Ba2MnTeO6 in P4/mmm, P4/mmm chemical order, 67% hetero-pairs by HISS => theoretical bandgap energy 0.00 eV
MoP2 in Cmc21 by PBEsol => theoretical bandgap energy 0.00 eV; vs expt.: band gap 0 eV (orthorhombic Cmc21, metallic, no gap)
ScAl6BP8 in P3m1 by r2SCAN => theoretical bandgap energy 1.00 eV
Ti2Co3Al3 in P4mm by HSE06 => theoretical bandgap energy 0.00 eV
YCdAsO in P4/nmm by DSH => theoretical bandgap energy 1.67 eV
TaNb2MoS8 in Pmm2 by HSE06+D3(BJ) => theoretical bandgap energy 0.00 eV
Sn3Hf3C4Ge2 in P3m1, at 1 GPa by PBEsol => theoretical bandgap energy 0.00 eV
Ba3Mg6Pt3Ag2Au in Fmm2, +1.5% biaxial strain in the (010) plane by PBEsol => theoretical bandgap energy 0.00 eV
C4H6I2N2Zn in Cmcm by r2SCAN+D3(BJ)-ATM => theoretical bandgap energy 4.27 eV
YSc4Ir5 in P4/mmm by BEEF-vdW => theoretical bandgap energy 0.00 eV
CuAu-ordered CuInS2 in P-4m2, +1% uniaxial strain along [110] by r2SCAN0 => theoretical bandgap energy 2.09 eV; vs expt.: unstrained CuInS2 (I-42d): band gap 1.56 eV
Y5Cu4Ga in P4/mmm, at 4 GPa by rMGGAC => theoretical bandgap energy 0.00 eV
CuCoRhF6 in P312 by LDA => theoretical bandgap energy 0.00 eV
CrTiF5 in Immm by HSE06 (remark: doubtful) => theoretical bandgap energy 2.38 eV
CsCrTe2 in R3m, at 2 GPa by HSE06 => theoretical bandgap energy 1.06 eV
InTa3Bi5 in P6/mmm, -3% biaxial strain in (10-10), no Poisson relaxation by HSE06 => theoretical bandgap energy 0.00 eV
Cd6BeS3Te4 in R3m, at 2 GPa by HSE06 => theoretical bandgap energy 0.99 eV
Mg2PbZnTe4 in Pm, +1.5% uniaxial strain along [100], other dimensions held by HSE06 => theoretical bandgap energy 1.26 eV
Ga4SbAs3 in Cm, +1.5% [001] uniaxial strain by HSE06 => theoretical bandgap energy 0.40 eV; vs expt.: GaAs0.75Sb0.25 (alloy, F-43m): band gap 1.08 eV (film, 300 K, photoemission)
Fe2PbSi in P4/mmm by PBEsol => theoretical bandgap energy 0.00 eV
Ti4CdAg in Pmmn by HISS => theoretical bandgap energy 0.00 eV
Pt2Pd3Si4 in P3m1, at 10 GPa by r2SCAN => theoretical bandgap energy 0.00 eV
SnPt2S3Se3 in Cm by HSE06 => theoretical bandgap energy 0.66 eV
NbSi in Cmmm by PBEsol => theoretical bandgap energy 0.00 eV